Computed values

crystal	symmetry	system	measured	theory	remark	theoretical band gap [eV]
Ga2TeSe	P63mc	+3% biaxial strain in the (0001) plane	GaTe0.5Se0.5 (alloy, monoclinic, C2/m): band gap = 1.8 eV (nanostructure, photoluminescence)	PBE0@PBE	doubtful: the step to a band edge, which was taken from another method's bands, may not hold here	0.43
cubic BaPbO₃	-	-	-	PBE+U	-	0.00
Li₂GaInO₄	C2/m, no. 12	-	-	LDA	-	2.84
Zn₆SSe₅	P3m1, no. 156	-	-	HSE06@PBE	-	2.44
SiGe₃N₄O₂	P1, no. 1	[010] axis strained uniaxially by -0.8%	-	PBE0@PBE	-	5.35
WSTe	R3m	+0.75% shear strain between [0001] and [1-100]	-	LDA	-	0.34
GeS₂	P4₂/nmc, no. 137	-	GeS2 (amorphous, glass): optical gap = 3.2 eV (approximate)	GW (G0W0 from PBE)	-	2.24
HfSTe	-	sheet	-	r²SCAN	-	0.28
β-NaS	P6₃/mmc, no. 194	-	-	GW (G0W0 from PBE)	-	2.92
HfNb₃WC₅	R3m, no. 160	ε_biax = +1% in the (0001) plane	-	GGA-PBE	-	0.00
ordered ZnS₀.₅Se₀.₅	P4̄m2, no. 115	ε_biax = +2% in the (001) plane	-	GGA-PBEsol	-	1.45
Sn2ZrTiO6	P4/mmm	-	-	GGA-PBEsol	-	1.12
2H-SnS₂	P3̄m1, no. 164	[11̄00] axis strained uniaxially by +1%	unstrained SnS2 (2H, P-3m1): band gap = 2.2 eV (indirect)	GW (G0W0 from PBE)	-	1.99
fcc Co	-	initial space group Fmmm, No. 69	band gap = 0 eV (A1, metallic, no gap)	GGA-PBEsol	-	0.00
wurtzite BN	-	ε_biax = -0.75% in the (0001) plane	unstrained BN (hexagonal, P63/mmc): band gap = 6.0 eV	GGA-PBE	-	5.15
ordered In₀.₅Ga₀.₅Se	P6₃mc, no. 186	ε_biax = -1.5% in the (0001) plane	-	HSE06@PBE	-	1.43
Y2TaNbO8	C2	-1.2% uniaxial strain along [100]	-	GGA-PBE	-	3.60
ZrPdSi₂	Pmn2₁, no. 31	-	-	GGA-PBE	-	0.00
AlCl3	-	sheet, +2% biaxial strain in its plane	-	HSE06@PBE	-	7.03
ScPtZn	Cmcm, no. 63	-	-	GGA-PBEsol	-	0.00
LiAg₃Cl₄	C2/m, no. 12	ε_biax = +3% in the (001) plane	-	HSE06@PBE	-	2.80
SiO₂	I4₁/amd, no. 141	-	SiO2 (amorphous, fused silica): band gap = 9.0 eV (298 K)	GGA-PBEsol	doubtful	5.87
fluorite MgF₂	Fm3̄m, no. 225	[110] axis strained uniaxially by -1%	unstrained MgF2 (P42/mnm): band gap = 12.4 eV (reflectance)	PBE0@PBE	-	9.16
GaAlAsSb	P3m1, no. 156	-	-	GW (G0W0 from PBE)	-	0.73